* AgTe₂Se (space group I4/mmm, #139): DFT (PBEsol) E_f 0.0 eV/atom
* ZrTi₃SO₇ (space group Cm, #8): DFT (PBEsol) E_f -2.9 eV/atom
* B2 RuTi: DFT (PBEsol) E_f -0.7 eV/atom; vs measured: formation enthalpy -154 kJ/mol, or -0.798 eV per atom (by calorimetry)
* ilmenite-type MgGeO3 (space group R-3): AM05 (remark: doubtful: it includes the strain energy of another functional's geometry) E_f -2.1 eV/atom; vs measured: MgGeO3 (phase not stated): formation enthalpy -1208.3 kJ/mol (298 K)